* Al2AsSb [P-3m1], superlattice with 2/2 periodicity: r2SCAN heat of formation -0.11 eV per atom
* AgHf2MgPd2Zr2 [P4mm], superlattice with 2/2 periodicity: MS-PBEl (remark: doubtful: it includes the strain energy of another functional's geometry) heat of formation -0.43 eV per atom
* paramontroseite O2V: r2SCAN calculated VBM–CBM gap 0.00 eV; vs measured: O2V (P21/c): band gap = 0.6 eV
* Al [Cmcm]: r2SCAN+D3(BJ) D(E) averaged from about 0.4 eV below to about 0.4 eV above EF 0.387 states/eV per atom
* ScAgCuGa [F-43m]: LDA D(E) averaged from about 0.4 eV below to about 0.4 eV above EF 0.359 states/eV per atom
* AuCaCoGe2 [I-4m2]: PBEsol net magnetic moment μ 0.24 Bohr magnetons per atom
* LiMgPdSn-type CoFeGaMn, superlattice with 1/1 periodicity: PBEsol net magnetic moment μ 0.76 Bohr magnetons per atom; vs measured: CoFeGaMn (F-43m): saturation moment per atom = 0.8 μB (5 K, SQUID magnetometry)
* K2AlInSb2 [Cm], 1 + 1 superlattice: HSE06 mean bond length at the In site for 4-fold coordination 2.914 Å, mean bond length at the Al site for 4-fold coordination 2.776 Å